Calculated properties

crystal & symmetry & case & method & remark & calculated E$_{g}$ [eV] & measured \\
\hline
GaAl$_{2}$N$_{3}$ & Cm, no. 8 & - & r2SCAN meta-GGA & - & 3.89 & GaAl2N3 (alloy, P63mc): band gap 4.87 eV (film, optical transmittance and reflectance) \\
Cu2BeSnSe4 & I-4 & - & HSE06+D3 & - & 1.43 & - \\
alpha-zinc diphosphide & P4$_{3}$2$_{1}$2, no. 96 & - & HSE06 hybrid DFT & - & 2.19 & band gap 2.1 eV (single crystal, indirect gap) \\
Na$_{8}$Tl$_{7}$Ni$_{8}$GaF$_{48}$ & P312, no. 149 & - & HSE06 hybrid DFT & - & 4.04 & - \\
Sc$_{3}$Hf$_{2}$Sb$_{3}$ & Pnma, no. 62 & - & r2SCAN+rVV10 & - & 0.00 & - \\
MgHgSi2P4 & I-4 & - & evGW0 & - & 2.37 & - \\
CdZn$_{4}$Te$_{4}$S & Imm2, no. 44 & - & HSE06 hybrid DFT & - & 2.02 & - \\
BaC$_{4}$O$_{4}$ (barium squarate) & I4/mcm, no. 140 & - & r2SCAN+rVV10 & - & 3.03 & - \\
SrZn$_{2}$As$_{2}$ & P-3m1, no. 164 & - & DD-r2SCANH with spin-orbit coupling & - & 1.12 & - \\
scheelite-type scandium orthovanadate & - & - & QSGW & - & 4.94 & ScVO4 (I41/amd): optical gap 3.49 eV (77 K, lowest band of the luminescence excitation spectrum) \\
FeNi & I4$_{1}$/amd, no. 141 & - & r2SCAN meta-GGA & - & 0.00 & - \\
CuMg$_{2}$GaS$_{4}$ & I-42m, no. 121 & - & HSE06 hybrid DFT & - & 2.97 & - \\
CaHfPt & P4/nmm, no. 129 & - & r2SCAN meta-GGA & - & 0.00 & - \\
Mg$_{2}$CdZnO$_{4}$ & I-42m, no. 121 & - & DD-RSH-CAM with spin-orbit coupling & - & 4.58 & - \\
wurtzite magnesium telluride & P6$_{3}$mc, no. 186 & - & DD-r2SCANH with spin-orbit coupling & - & 3.91 & band gap 3.49 eV (β, wurtzite, direct) \\
BaZn2P2 & Pnma & - & HSE06 hybrid DFT & - & 0.94 & - \\
La$_{2}$Ni$_{2}$O$_{5}$ & C2/c, no. 15 & - & HSE06 hybrid DFT & - & 3.45 & - \\
tetragonal zircon BiVO4 & I41/amd & - & r2SCAN meta-GGA & - & 2.86 & - \\
KSnAs & P6$_{3}$mc, no. 186 & - & HSE06 hybrid DFT & - & 0.91 & optical gap 0.65 eV (from a Tauc plot for an indirect gap, at an unstated temperature, by diffuse reflectance) \\
ZnBeTe$_{2}$ & P-4m2, no. 115 & - & HSE06 hybrid DFT & - & 2.56 & - \\
Hf$_{15}$Ge$_{16}$Bi & Cm, no. 8 & - & r2SCAN meta-GGA & - & 0.00 & - \\
(NH$_{4}$)$_{2}$TiCl$_{6}$ & Fm-3m, no. 225 & - & r2SCAN+rVV10 & - & 2.34 & - \\
NaLi$_{2}$Sb & Fm-3m, no. 225 & - & r2SCAN+rVV10 & - & 1.17 & - \\
CaSnTeO$_{6}$ & P312, no. 149 & - & HSE06 hybrid DFT & - & 4.69 & - \\
SrMg$_{3}$SnN$_{4}$ & Cm, no. 8 & - & HSE06 hybrid DFT & - & 2.09 & - \\
moganite (silicon(IV) oxide) & C2/c, no. 15 & - & r2SCAN meta-GGA & - & 6.61 & SiO2 (amorphous, fused silica): band gap 9.0 eV (298 K) \\
Sm2O2Te & I4/mmm & - & HSE06 hybrid DFT & 4f levels left out & 2.09 & - \\
Pr$_{7}$UN$_{8}$ & Fm-3m, no. 225 & - & r2SCAN+rVV10 & 4f levels left out & 0.00 & - \\
Cd$_{4}$Te$_{3}$Se & I-42m, no. 121 & - & DD-r2SCANH with spin-orbit coupling & - & 1.55 & - \\
ErWC2 & R-3m & - & r2SCAN meta-GGA & 4f levels left out & 0.00 & - \\
CaInIO$_{6}$ & P-31c, no. 163 & start: r²SCAN & GW (G0W0 from r2SCAN) & - & 4.98 & - \\
BaSrPrNbO$_{6}$ & P-1, no. 2 & - & HSE06 hybrid DFT & 4f levels left out & 4.64 & - \\